Benchmark for SbCNS3F6 (P-1)

Volume. Calculations give 15.56 Å³/atom with r²SCAN+rVV10. Measurements give 16.53 Å³/atom (173 K, diffraction).